compound, symmetry, system, theory, remark, result, observed
α-La₂S₃, -, -, "AMSET without the carriers' screening of phonons (r2SCAN's bands fitted to HSE06's, with spin-orbit coupling)", -, "Fröhlich scattering fraction for holes in the impurity-free crystal at 900 K 97 %; best-to-worst-axis S²σ ratio at 900 K from AMSET, at the hole concentration that maximises the best-axis S²σ 2.0; doping-optimised p-type AMSET power factor along the most favourable axis at 900 K 5.6 μW/(cm K²); electrical conductivity σ computed with AMSET for 10¹⁹ cm⁻³ hole doping at 900 K 2 S/cm; μh (p = 10¹⁹ cm⁻³, 900 K, AMSET) 1 cm2/V·s", -
ScNi4In, F-43m, "(211) surface, no spin", r2SCAN+rVV10, -, E_surf 2.23 J/m2, -
In₂Ti₄CO, "P-3m1, trigonal", -, r2SCAN, -, bulk elastic modulus 136 GPa, -
spinel ZnGa2O4, Fd-3m, -, r2SCAN, -, clamped-ion permittivity ε∞ computed with the r2SCAN functional 3.83, "electronic permittivity = 3.78 (single crystal, infrared ellipsometry)"
SnFeRu₂, "Fm-3m, cubic", -, r2SCAN, -, formation enthalpy -0.10 eV/atom, -
HfSr₂O₄, "Pbam, orthorhombic", -, r2SCAN, -, maximum directional lattice thermal conductivity at 300 K from the Boltzmann transport equation with r2SCAN 10.48 W/m-K, -
zinc-blende SnSi, -, -, r2SCAN, -, crystallographic density Dx 4.48 g cm⁻³; E_hull (compound itself excluded from the hull) 149 meV per atom; E_coh 3.81 eV/atom, -
Ca3Al2P4, C2/c, -, "AMSET without the carriers' screening of phonons (r2SCAN's bands fitted to HSE06's, with spin-orbit coupling)", -, "Fröhlich scattering fraction for holes in the impurity-free crystal at 600 K 98 %; best-to-worst-axis S²σ ratio at 600 K from AMSET, at the hole concentration that maximises the best-axis S²σ 3.7; doping-optimised p-type AMSET power factor along the most favourable axis at 600 K 6.8 μW/(cm K²); electrical conductivity σ computed with AMSET for 10¹⁹ cm⁻³ hole doping at 600 K 33 S/cm; μh (p = 10¹⁹ cm⁻³, 600 K, AMSET) 20 cm2/V·s", -
GaY₂S, "Cmcm, orthorhombic", temperature: 300, Boltzmann equation in PBEsol, "without scattering by electrons; metallic, and in good metals electrons carry most of the heat; the lattice part leaves out scattering by electrons, so may be too high", "mean κL at 300 K (BTE, PBEsol) 11.04 W/m-K; lowest directional κL at 300 K from the PBEsol phonon Boltzmann transport equation 5.82 W/m-K; ratio of highest to lowest directional lattice thermal conductivity at 300 K from the Boltzmann transport equation with PBEsol 2.59", -
Ca2Rh3P, P4132, spin-orbit: if heavy, r2SCAN, -, "r2SCAN electron-phonon resistivity at 300 K in the lowest-resistivity direction, including any SOC correction 57.25 uOhm cm; maximum-to-minimum directional resistivity ratio from r2SCAN with any spin-orbit coupling correction 1.00; r2SCAN Ziman electron-phonon resistivity at 77 K, SOC-corrected where applicable 8.75 uOhm cm; temperature coefficient of the phonon-limited resistivity at 300 K 0.365 % per K; electron Drude lifetime τD at T = 300 K from r2SCAN, with spin–orbit correction if any 12.9 fs; plasma frequency (r2SCAN, with any SOC correction) 2.57 eV", -
K4Na2TeO6, P21/c, -, r2SCAN+rVV10, -, bulk elastic modulus 58 GPa, -
Cu2MgSiSeS3, Pmn21, -, HSE06, -, net magnetization 0.00 μ_B/atom, -
hexagonal Mn₅Si₃, -, (10-12) slab, r2SCAN, -, E_surf 1.73 J/m2, -
antiperovskite ZnMn₃N, "Pm-3m, cubic", -, r2SCAN, -, crystallographic density Dx 6.62 g cm⁻³; E_hull (compound itself excluded from the hull) -32 meV per atom; E_coh 3.56 eV/atom; density of states at the Fermi level 0.37 per eV per atom, -
In₅La₃O₁₂, "Ia-3d, cubic", -, HSE06, -, net magnetization 0.00 μ_B/atom, -
AlMnCu₂ Heusler alloy, -, -, r2SCAN, -, imaginary part of the interband dielectric function averaged over 800–2500 nm 12.2; average C_abs/V of a small sphere in water (λ = 700–1350 nm) 4.6 μm² per μm³; average C_abs/V of a small sphere in water (λ = 400–700 nm) 25.4 μm² per μm³, -
inverse Heusler CoFe₂Si, "F-43m, cubic", -, r2SCAN, -, shear modulus μ 111 GPa; Young's modulus 285 GPa, -
Bi₂Ba₃TeO₉, "P-3c1, trigonal", -, the Bethe-Salpeter equation for an X-ray absorption spectrum (on r2SCAN's bands), at one of O's 2 sites, X-ray absorption cross section at the first maximum of the oxygen K edge from the Bethe–Salpeter equation 1.24 Mb, -
Al4SbP3, P-43m, (331) surface, r2SCAN, may be polar, E_surf 1.06 J/m2, -
CuLaAsO, "P4/nmm, tetragonal", -, HSE06, -, crystallographic density Dx 6.75 g cm⁻³; E_hull (compound itself excluded from the hull) 17 meV per atom, -
Y₂PbTe₄, "C2/m, monoclinic", "carriers: electrons, per-atom: 0.1", r2SCAN, -, "r2SCAN-calculated critical temperature for superconductivity at an electron doping level of 0.1 per atom 0.2 K; r2SCAN superconducting transition temperature from anisotropic theory with 0.1 added electrons per atom 0.2 K; electron-phonon coupling strength calculated with r2SCAN for 0.1 added electrons per atom 0.37; Allen-Dynes logarithmic average frequency ωln for n-type doping of 0.1 carriers per atom, calculated with r2SCAN 7.9 meV", -
Pt₇YGe₂, "I4/mmm, tetragonal", -, linear response in PBEsol, -, electron-phonon coupling constant 0.18, -
AlMg₂AgS₄, "I-42m, tetragonal", -, strained cells' stresses (r2SCAN), -, longitudinal elastic modulus (AMSET input) 93 GPa, -
SrIn2P2, P63/mmc, -, HSE06, -, "lattice contribution to the thermal conductivity at 300 K, maximum over all directions (Boltzmann transport, HSE06) 7.70 W/m-K", -
Y₆C₂N, "C2/m, monoclinic", (100) slab, r2SCAN, -, E_surf 1.00 J/m2, -
AlIn₄Zr₅, "P4/mmm, tetragonal", (110) slab, r2SCAN, -, work function 3.88 eV, -
GaSiO₃, "P-31m, trigonal", -, HSE06, -, mean atomic volume 11.5 Å³ per atom, -
AgCu₄Zr, "F-43m, cubic", "gap: HSE06, wavelength: 248, period: 100, width: 30, height: 150", "Meep, on PBEsol", -, wire-grid polarizer extinction ratio at 248 nm 29.0 dB; wire-grid transmittance T at λ = 248 nm 46 %, -
PtNiSi₂, "Pmc2₁, orthorhombic", "(110) slab, nonmagnetic calculation", r2SCAN, -, work function 4.90 eV, -
SnNi₂Ti₂, "P4₂/mnm, tetragonal", -, r2SCAN+rVV10, -, shear modulus μ 82 GPa; Young's modulus 212 GPa, -
Al₂MgO₄, "P2₁/m, monoclinic", -, HSE06, -, calculated bandgap 6.52 eV, -
NiBaS₂, "P4/nmm, tetragonal", -, optB86b-vdW, -, net magnetization 0.00 μ_B/atom, -